{"compound": "Zr₄Cr₃C₂N₅", "space_group": "No. 160", "method": "GGA-PBEsol", "magnetic moment per atom [μ_B/atom]": 0.40}
{"compound": "C₁₀H₈Br₂F₂Sb₂Pd", "space_group": "No. 2", "method": "PBEsol+DMFT", "largest persistent d-electron local moment in the paramagnet [μB]": 0.337, "max. d-shell μ_inst [μB]": 0.972, "quasiparticle mass enhancement": 1.280}
{"compound": "Re₃Si", "space_group": "No. 225", "system": "with the lattice vectors of Ti₃Si", "method": "GGA-PBEsol", "compression modulus [GPa]": 233}
{"compound": "C₁₆H₂₀S₂", "space_group": "No. 2", "system": "pressure: 2 GPa", "method": "CHGNet 0.3.0+D3(BJ) (machine-learned potential)", "remark": "without LO-TO splitting", "ω_max(Γ) [cm^-1]": 3146}
{"compound": "Tl₂NbBr₂I₄", "space_group": "No. 139", "method": "rVV10", "remark": "doubtful: it includes the strain energy of another functional's geometry", "formation energy per atom [eV per atom]": -0.95}
{"compound": "RbKMoCl₄Br₂", "space_group": "No. 5", "system": "uniaxial [001] strain of +2.4%, laterally clamped", "method": "HISS", "max. atomic spin moment ms [μB]": 1.572}
{"compound": "brownmillerite Sr₂Fe₂O₅", "space_group": "No. 57", "system": "+1.6% uniaxial deformation along [010]", "method": "r2SCAN meta-GGA", "cell volume per atom [A^3/atom]": 13.6, "measured": "unstrained Sr2Fe2O5 (Ima2): volume 13.57 Å³/atom (diffraction)"}
{"compound": "Y₃RuTl₃Ge₂", "space_group": "No. 189", "method": "optB88-vdW", "cell volume per atom [A^3/atom]": 23.5}
{"compound": "Hf₂Nb₂WC₅", "space_group": "No. 160", "system": "+1.6% (0001) biaxial strain", "method": "GGA-PBEsol", "electronic DOS in a window of about ±0.2 eV centered on the Fermi energy [states/eV per atom]": 0.274, "energy difference ΔE with respect to the unstrained lattice [meV per atom]": 10.72, "mean biaxial stress (tension positive) [GPa]": 9.123}
{"compound": "TiSi₃TaC₅", "space_group": "No. 156", "method": "DFT-LDA", "electronic DOS in a window of about ±0.2 eV centered on the Fermi energy [states/eV per atom]": 0.308}
{"compound": "SrEuAu₄Sn₄", "space_group": "No. 99", "method": "r2SCAN meta-GGA", "cell volume per atom [A^3/atom]": 24.9}
{"compound": "ZnCdMnNbO₆", "space_group": "No. 1", "system": "spin-paired calculation", "method": "HISS", "cell volume per atom [A^3/atom]": 10.6}